VRe (space group Imma) (on the lattice of VCr) was studied in PET-OMat-S (machine-learned potential), where its G_VRH equals 198.3 GPa, its Young's modulus E in the Hill approximation equals 522.2 GPa, its VRH Poisson's ratio equals 0.317, its longitudinal sound speed in the polycrystalline material equals 6.819 km s⁻¹, its isotropic aggregate VS equals 3.531 km s⁻¹ and its elastic-constant Debye temperature TD equals 508.7 K.
ordered Mg₀.₂₅Hg₀.₇₅S (space group R3m) was studied in PBE0-1/3, where its theoretical energy gap equals 2.15 eV.
ZrTiPd2Si2 (space group R3m) was studied in HSE06, where its strong-absorption onset (α = 10 μm⁻¹) equals 2.010 eV, its 589 nm reflectivity equals 50.40 %, its n at 589 nm equals 5.733, its k at 589 nm equals 0.949, its n at 193 nm equals 2.003 and its k at 193 nm equals 2.194.
Within LDA, ZnPb₃Se₂Te₂ (space group R3̄m) (remark: doubtful: it includes the strain energy of another functional's geometry) is found to have a formation energy per atom of -0.36 eV atom⁻¹.
Within PBEsol, GaPd₂Ba (space group R3̄m) is found to have a DOS within ~0.2 eV of EF of 0.473 states/eV per atom and a mean Fermi speed of 5.087 10⁵ m/s.
Ga₂ZrF₈ (space group C2/m) was studied in r2SCAN, where its V/N equals 14.0 Å³ per atom.
Within r2SCAN+D3(BJ), As₂S₂Se (space group R3m) ((0001) plane strained biaxially by -1%) is found to have a conduction-band effective mass of 0.17 m₀.
monteponite (cadmium oxide) ((001) plane strained biaxially by -1.6%) was studied in PET-OMat-S (machine-learned potential), where its strain energy per atom equals 4.009 meV/atom and its mean biaxial stress (tension positive) equals -3.014 GPa.
GdKSe2 (space group R-3m) (on the lattice of GdTlSe2) was studied in B3PW91, where its magnetization M equals 1.75 μB per atom.
Within PBEsol+U, cesium hexachlorouranate(IV) (space group P3̄m1) is found to have a magnetization M of 0.22 μB per atom.
Within PET-MAD-S 1.6 (machine-learned potential), MgCdHg2Se4 (space group P-1) (+1.2% biaxial strain in the (010) plane) is found to have a V/N of 27.6 Å³ per atom.
Na₂Ga₂GeSn (space group P6̄m2) was studied in SevenNet-l3i5 (machine-learned potential), where its elastic tensor component C44 equals 12.75 GPa, its VRH Poisson's ratio equals 0.363, its longitudinal sound speed in the polycrystalline material equals 3.181 km s⁻¹, its isotropic aggregate VS equals 1.474 km s⁻¹ and its elastic-constant Debye temperature TD equals 175.6 K.
Within HSE06, Al₅Ga₂P₄As₃ (space group R3m) is found to have a theoretical energy gap of 1.88 eV.
CuCoRhTa (space group F4̄3m) was studied in RPA@PBEsol (remark: doubtful: it includes the strain energy of another functional's geometry), where its formation energy per atom equals -0.24 eV atom⁻¹.
Within HSE06, PtBa₄ (space group Pm3̄m) (remark: without LO-TO splitting) is found to have a highest-frequency Γ mode without LO–TO splitting of 87 cm^-1.
AgCNS (space group C2/c) (-1.5% uniaxial strain along [100]) was studied in evGW0@r2SCAN, where its theoretical energy gap equals 3.95 eV. As measured, AgCNS (C2/c) has a band gap of 3.4 eV (powder, nanostructure, diffuse reflectance).
Within PBEsol, Cu6Fe2SnS8 (space group P-4m2) (-1.5% biaxial strain in the (001) plane) (remark: not the ground state) is found to have a V/N of 16.9 Å³ per atom. Experiment gives unstrained Cu6Fe2SnS8 (P-4m2) a volume of 18.22 Å³/atom (diffraction).
Within PET-MAD-S 1.6 (machine-learned potential), HgCdSn₄Pb₂Te₈ (space group Fmmm) is found to have a formation energy per atom of -0.33 eV atom⁻¹.
Ta6Nb6PdPt3 (space group R3) was studied in OFR2, where its theoretical energy gap equals 0.00 eV.
MgY2HfO6 (space group R3) was studied in PBEsol, where its V/N equals 12.5 Å³ per atom.
Within HISS, Mn₂La (space group Fd3̄m) (remark: not the ground state) is found to have a theoretical energy gap of 0.00 eV.
Within PET-MAD-S 1.6 (machine-learned potential), Pb3CdTe4 (space group R-3m) (+1.2% biaxial strain in the (0001) plane) is found to have a strain energy per atom of 1.663 meV/atom and a mean biaxial stress (tension positive) of 0.661 GPa.
V8FeCoZn2 (space group I4/mmm) was studied in PET-OMat-S (machine-learned potential), where its G_VRH equals 35.78 GPa, its Young's modulus E in the Hill approximation equals 100.2 GPa, its elastic tensor component C11 equals 252.2 GPa, its elastic tensor component C12 equals 125.3 GPa, its elastic tensor component C13 equals 133.7 GPa and its elastic tensor component C33 equals 212.7 GPa.
Within PBEsol+DMFT, Mo₂VPb₂Se₁₀ (space group P3̄m1) is found to have a highest long-lived on-site d-electron moment in the paramagnetic (PM) phase of 1.286 Bohr magnetons, a largest instantaneous d-shell magnetic moment of 2.157 Bohr magnetons and a quasiparticle mass renormalisation of 1.554.
Within MGGAC, silicon tetrabromide (space group I4̄3m) is found to have a strong-absorption onset (α = 10 μm⁻¹) of 6.569 eV, a 589 nm reflectivity of 5.275 %, a n at 589 nm of 1.596, a k at 589 nm of 0.000, a n at 193 nm of 2.047 and a k at 193 nm of 0.047.
Within r2SCAN, BaSb (space group P-6m2) is found to have a unit-cell edge length a of 5.459 Å, a c of 6.779 Å, a ρ_calc of 4.918 g/cm³ and a mean nearest-neighbour (NN) spacing of 3.282 Å.
Co₃Ru₃MoTa (space group P4̄m2) (under +0.75% shear between [100] and [001]) was studied in r2SCAN, where its mean nearest-neighbour (NN) spacing equals 2.619 Å, its shortest Ta–X distance (X in the first shell) equals 2.615 Å and its longest Ta bond length in the first coordination shell equals 2.648 Å.
Within r2SCAN+SOC, Pd₆Sc₃Lu₂Y (space group Immm) (uniaxial strain ∥ [001]: +1%) is found to have a theoretical energy gap of 0.00 eV.
CaInAlF6 (space group P312) was studied in HSE06+BSE, where its Eb (lowest direct exciton) equals 1.236 eV, its photon energy of the first optically allowed exciton resonance equals 4.005 eV and its index of refraction n at a wavelength of 589 nm accounting for electron-hole attraction equals 1.746.
Within PBEsol, Sr9Te2SeC9 (space group P-62m) is found to have a formation energy per atom of -0.47 eV atom⁻¹.
Within PBEsol, TiCrIrZn (space group F-43m) (-3% uniaxial strain along [001]) is found to have an orbital moment of the most magnetic element of 0.039 Bohr magnetons, a strain energy per atom of 6.470 meV/atom and a uniaxial stress σ (positive in tension) of -5.109 GPa.
calcium metavanadate (space group P3̄1m) (in the SrV₂O₆ lattice) was studied in r2SCAN+rVV10, where its theoretical minimum direct band gap equals 2.147 eV.